DFT results

formula; symmetry; case; method; remark; result; experiment
SrO; P4/nmm; -; GW (G0W0@PBE); -; theoretical E_gap 4.61 eV; SrO (Fm-3m): band gap = 5.8 eV
YInO3; R32; -; r²SCAN; -; formation enthalpy -2.80 eV atom⁻¹; -
matlockite-type BiOBr; -; -; PBE+D3(BJ); -; "lowest zone-center optical phonon frequency (negative if imaginary) 64.23 cm⁻¹; direction-averaged optical dielectric constant 6.734; n_avg (long-wavelength limit, mean over directions) 2.595; optical anisotropy Δn (n_e − n_o) -0.384"; BiOBr (layered BiOBr, P4/nmm): refractive index = 2.2 (nanostructure, at 1550 nm, in the basal plane, spectral ellipsometry)
AlSb; Pmmn; +0.8% biaxial strain in the (100) plane; SevenNet-0 (machine-learned potential); "doubtful; without LO-TO splitting"; highest Γ-point phonon frequency 155 cm⁻¹; unstrained AlSb (F-43m): highest zone-centre phonon = 319 cm⁻¹ (infrared reststrahlen reflectivity)
Hg₂ZnTe₃; No. 5; +1% [100] uniaxial strain, lateral dimensions fixed; PBE; -; electron band mass 0.23 m0; -
ZnCdS₂; No. 123; -; PET-MAD-S 1.6 (machine-learned potential); -; lowest zone-center optical phonon frequency (negative if imaginary) -78.72 cm⁻¹; -
6H-ZnS; -; relaxed from P63mc polymorph 2; PBE; -; "elastic constant C33 133.8 GPa; elastic constant C44 28.53 GPa; E − E_WZ -1.89 meV/atom"; -
TbCo₄P₂; No. 136; -; PBE; -; "length of lattice vector a 7.075 Å; c-axis length 3.545 Å"; -
Mo₃Ir₃Ge₂Si; No. 174; at the lattice parameters of Mo₃Co₃Ge₂Si; PBE; -; density of states within about 0.2 eV of the Fermi energy 0.809 states/eV per atom; -
Th2FeN3; Immm; -; PBEsol; -; formation enthalpy -1.47 eV atom⁻¹; -
NbTiO₄; No. 119; -; PBE; -; "density of states within about 0.2 eV of the Fermi energy 0.588 states/eV per atom; spin polarization near the Fermi level 73.48 %; maximum site-projected spin moment 0.460 μB"; -
rutile TiO₂; No. 136; +1.2% isotropic strain within the (110) plane; PBE; doubtful; electron band mass 0.91 m0; unstrained TiO2 (anatase, I41/amd): electron mass = 1 m_e (approximate)
VFe₃N; No. 123; -; MACE-MPA-0 (machine-learned potential); -; "Voigt–Reuss–Hill shear modulus 86.86 GPa; E_Hill 227.1 GPa; elastic constant C11 277.3 GPa; elastic constant C12 130.3 GPa; elastic constant C13 131.3 GPa; elastic constant C33 470.3 GPa"; -
LiNbO3-type ZnSnO3; R3c; -; MACE-MPA-0 (machine-learned potential); -; relative total energy (Cm phase taken as zero) -141.8 meV/atom; -
TaNbP₄; No. 8; +2.4% [100] uniaxial strain; AM05; -; "total energy per atom referenced to zero strain 9.390 meV/atom; tension-positive uniaxial stress 8.087 GPa"; -
Li5SbO5; C2/m; +3% uniaxial strain along [001]; PET-OMat-S (machine-learned potential); -; atomic volume 10.2 Å3/atom; unstrained Li5SbO5 (C2/m): volume = 9.64 Å³/atom (diffraction)